1. TcFe2ZnO6 in R3: r2SCAN saturation magnetisation μ_0M_s 0.79 T
2. Al3RuY3Si2 in P-62m: r2SCAN ρ 4.80 g cm⁻³, cohesive energy Ec 5.12 eV/atom, total density of states (TDOS) at EF 0.307 per eV per atom
3. MnLi3N2 in I-42d: r2SCAN ρ 3.13 g cm⁻³, formation energy with respect to competing phases 79 meV/atom, cohesive energy Ec 3.49 eV/atom; vs expt.: MnLi3N2 (cubic, CaF2-type superstructure): density 3.07 g/cm³ (X-ray diffraction)
4. VTiBa2O6 in I4mm: r2SCAN rigidity modulus 85 GPa, Young's modulus E 209 GPa
5. Rb3SbBrCl5 in P1: DD-RSH-CAM with spin-orbit coupling calculated bandgap difference (lowest direct − fundamental, DD-RSH-CAM) 0.05 eV
6. VCuAg2Te4 in P-42m: r2SCAN total magnetic moment per atom 0.0 μB per atom
7. AgIrP2Se6 in P-31c: r2SCAN+rVV10 atomic volume 23 Å3/atom
8. CuBe2AsS in P4/nmm: HSE06 calculated VBM–CBM gap 2.1 eV
9. LiCu3Si in P4/nmm: derived from the RPA on formation and cohesion (on PBEsol's orbitals) RPA formation energy per Li atom -0.74 eV
10. calcite-type scandium borate: PBE atomic volume 10 Å3/atom; vs expt.: volume 9.93 Å³/atom (diffraction)
11. OsMoWTi in F-43m: r2SCAN atomic volume 15 Å3/atom
12. AlBO3 in C2/c: r2SCAN total magnetic moment per atom 0.0 μB per atom
13. SnNi6S2 in I4mm: r2SCAN atomic volume 13 Å3/atom
14. WVO4 in Cmmm: r2SCAN+U atomic volume 11 Å3/atom
15. Pd2F5 in C2: r2SCAN ρ 5.48 g cm⁻³, formation energy with respect to competing phases 44 meV/atom, cohesive energy Ec 3.21 eV/atom
16. Co4NbSc in F-43m: LDA total magnetic moment per atom 0.0 μB per atom
17. Rb3Pd2Sc3Se10 in Cm, no spin: r2SCAN+rVV10 atomic volume 28 Å3/atom
18. scandium(III) sulfide in Fddd: r2SCAN atomic volume 21 Å3/atom
19. Au2Pd5La in P4/mmm: r2SCAN atomic volume 17 Å3/atom
20. silicon diphosphide in P-3m1: r2SCAN+rVV10 atomic volume 15 Å3/atom; vs expt.: SiP2 (Pa-3): volume 15.28 Å³/atom (diffraction)
21. Ir3RhS6 in R3: r2SCAN rigidity modulus 93 GPa, Young's modulus E 236 GPa
22. TlNaF2 in R-3m: r2SCAN total magnetic moment per atom 0.0 μB per atom
23. monoclinic iron phosphate: r2SCAN+U max. atomic moment 3.90 Bohr magnetons, saturation magnetisation μ_0M_s 0.00 T, FM stabilisation energy against the most favourable competing order -29 meV per magnetic atom; vs expt.: FePO4 (Pnma): ordered moment 4.15 μB (for Fe, at 2 K, by neutron diffraction, on a powder)
24. lithium orthovanadate in I-42m, gap: G0W0: the Bethe-Salpeter equation (on r2SCAN's bands) BSE binding energy of the lowest singlet exciton 2.821 eV, E(first bright exciton) − E(S1) 317 meV, total oscillator strength per unit volume of the lowest-energy bright exciton 0.70 per nm³, oscillator strength f of the lowest-energy bright exciton, maximized over light polarization 1.0 per nm³, ΔEST 359.5 meV